Q: What does HSE06 give for SrPtO$_3$ (Imma) ((100) in-plane biaxial strain of -1%)?
A: The calculated direct band gap is 1.363 eV, the strain energy E$_s$ is 2.754 meV atom⁻¹ and the average in-plane stress (tensile positive) is -3.644 GPa.

Q: What does LDA give for Ge$_2$Zn$_3$O$_5$ (Cm)?
A: The calculated direct band gap is 2.044 eV.

Task: estimate the HSE06 result for Ga$_2$B$_2$AsP$_3$ (Pm) (fixed Al$_2$B$_2$AsP$_3$ cell).
Answer: calculated direct band gap 1.232 eV

Q: What does GW (G₀W₀@HSE06) give for ordered Cu$_2$ZnSiSe$_{2.5}$S$_{1.5}$ (P1)?
A: The calculated direct band gap is 2.181 eV.

Q: What does M05 give for Mg2Zn2S3Te (R3m) (+0.75% biaxial strain in the (0001) plane)?
A: The calculated direct band gap is 2.221 eV.

Task: estimate the GLLB-SC result for CN (Pnnm) (+1% strain applied along the [010] axis).
Answer: calculated direct band gap 6.144 eV

Task: estimate the HSE06 result for Cs2SnCl2I2 (I4/mmm) (+1.6% biaxial strain in the (100) plane, other dimensions held).
Answer: calculated direct band gap 2.214 eV, strain energy E$_s$ 2.097 meV atom⁻¹ and average in-plane stress (tensile positive) 0.450 GPa
Experimentally, unstrained Cs2SnCl2I2 (I4/mmm) has an optical gap of 2.62 eV.

Q: What does N12-SX give for Pb$_4$CdSe$_5$ (I4/m)?
A: The calculated direct band gap is 1.440 eV.

Task: estimate the DD-RSH-CAM result for MgY$_4$Se$_7$ (Cm) (uniaxial ε_[010] = +3%, ε$_⊥$ = 0).
Answer: calculated direct band gap 2.304 eV

Q: What does BEEF-vdW give for chalcostibite copper antimony disulfide ((100) in-plane biaxial strain of -2.4%)?
A: The calculated direct band gap is 1.101 eV.
Experimentally, unstrained CuSbS2 (orthorhombic chalcostibite, Pnma) has a smallest direct gap of 1.41 eV (powder, UV-VIS-NIR diffuse reflectance).

Q: What does LAK give for Na$_2$Tl$_3$Br$_5$ (C2/m)?
A: The calculated direct band gap is 3.284 eV.

Task: estimate the HSE06 result for ordered Sn$_{0.4}$Ge$_{0.6}$Se$_{0.2}$Te$_{0.8}$ (R3m).
Answer: calculated direct band gap 0.739 eV

Task: estimate the HSEsol result for PbSn$_2$ZnS$_4$ (Cm) ((100) in-plane biaxial strain of -1.5%).
Answer: calculated direct band gap 1.498 eV, strain energy E$_s$ 1.967 meV atom⁻¹ and average in-plane stress (tensile positive) -0.879 GPa

Q: What does DD-r2SCANH give for 2H-silicon carbide?
A: The calculated direct band gap is 5.406 eV.
As measured, SiC (3C, F-43m) has a smallest direct gap of 6.0 eV (298 K).

Q: What does r²SCAN give for chalcopyrite MgSiP2 (I-42d) (+2% uniaxial strain along [110])?
A: The calculated direct band gap is 1.517 eV.
Experiment gives unstrained MgSiP2 (chalcopyrite, I-42d) a band gap of 2.34 eV (UV-vis-NIR transmittance).

Q: What does LC-ωPBE give for magnesium telluride (R3m) (under an applied pressure of 0.5 GPa)?
A: The calculated direct band gap is 7.917 eV.
In experiments on MgTe (zincblende, F-43m) at ambient pressure, the band gap is 3.4 eV (direct, low temperature).